B2 cobalt aluminide (Pm-3m) by PBEsol (remark: without LO-TO splitting) → highest optical phonon frequency at Γ 341 cm^-1
hexagonal CsMgCl3 (P63/mmc), -3% biaxial strain in the (0001) plane by PET-OMAD-S (machine-learned potential) (remark: without LO-TO splitting) → highest optical phonon frequency at Γ 384 cm^-1
Al4P2AsSb (Pmm2), at 2 GPa by PBEsol (remark: without LO-TO splitting) → highest optical phonon frequency at Γ 416 cm^-1
wurtzite indium(III) antimonide by revPBE (remark: without LO-TO splitting) → highest optical phonon frequency at Γ 161 cm^-1; vs experiment: InSb (zinc blende, F-43m): highest zone-centre phonon = 180 cm⁻¹ (Raman spectroscopy)
trigonal Ta3GeSn2 (P3m1) by PET-OMat-S (machine-learned potential) (remark: without LO-TO splitting) → highest optical phonon frequency at Γ 231 cm^-1
orthorhombic Ni3Ag (Cmmm) by PBEsol (remark: without LO-TO splitting) → highest optical phonon frequency at Γ 299 cm^-1
rutile-type vanadium(II) fluoride by PBE+U (remark: without LO-TO splitting) → highest optical phonon frequency at Γ 459 cm^-1
AlB2-type niobium diboride by PBEsol (remark: without LO-TO splitting) → highest optical phonon frequency at Γ 815 cm^-1
tetragonal Co2Cu (I4/mcm) by PET-OMat-S (machine-learned potential) (remark: without LO-TO splitting) → highest optical phonon frequency at Γ 398 cm^-1
Ta2AsP (P-6m2) by PBEsol (remark: without LO-TO splitting) → highest optical phonon frequency at Γ 381 cm^-1
orthorhombic divanadium hydride (V2H) (C222) by PBE (remark: without LO-TO splitting) → highest optical phonon frequency at Γ 1509 cm^-1
orthorhombic B3N2P (Imm2), [001], [100] shear strain component = +1.5% by PBE (remark: without LO-TO splitting) → highest optical phonon frequency at Γ 985 cm^-1
Zr2CN (P4/mmm) by vdW-DF-cx (remark: without LO-TO splitting) → highest optical phonon frequency at Γ 523 cm^-1
trigonal PbHgSeTe (P3m1) by MACE-MPA-0 (machine-learned potential) (remark: without LO-TO splitting) → highest optical phonon frequency at Γ 118 cm^-1
orthorhombic Y2Al3N5 (Immm), at the lattice parameters of Y2Sc3N5 by PBEsol (remark: without LO-TO splitting) → highest optical phonon frequency at Γ 626 cm^-1
NiZnSb (F-43m) by PBEsol (remark: without LO-TO splitting) → highest optical phonon frequency at Γ 211 cm^-1